CoLaTe (space group F-43m, no. 216) by PBE => volume 23.4 Å³/atom
GePdPt (space group Pm, no. 6) by r2SCAN => volume 15.3 Å³/atom
Sn2Ge2HfSi3O16 (space group Pmm2) by SevenNet-l3i5 (machine-learned potential) => volume 10.2 Å³/atom
In2Mg3Zn (space group P-62m, no. 189) by r2SCAN => volume 21.7 Å³/atom
NbSi4Ti (space group F222, no. 22) by MACE-MPA-0 (machine-learned potential) => volume 14.5 Å³/atom
WMo2 (space group I4/mmm) by r2SCAN => volume 15.8 Å³/atom
AlGaInP3 (space group Imm2, no. 44) by MACE-MPA-0 (machine-learned potential) => volume 22.7 Å³/atom
Cu (space group Fm-3m) by MS2 => volume 11.3 Å³/atom; vs experiment: volume = 11.58 Å³/atom (diffraction)
Si (space group Cmcm) by GFN1-xTB (tight binding) => volume 22.0 Å³/atom; vs experiment: Si (Fd-3m): volume = 20.02 Å³/atom (298 K, diffraction)
Tl3Br2I (space group P-6m2) by PET-MAD-S 1.6 (machine-learned potential) => volume 39.2 Å³/atom
Cd6MgS3Se5Zn (space group Cm, no. 8) by LDA => volume 24.8 Å³/atom
Al2As3B (space group P3m1, no. 156) by PET-OMat-S (machine-learned potential) => volume 20.4 Å³/atom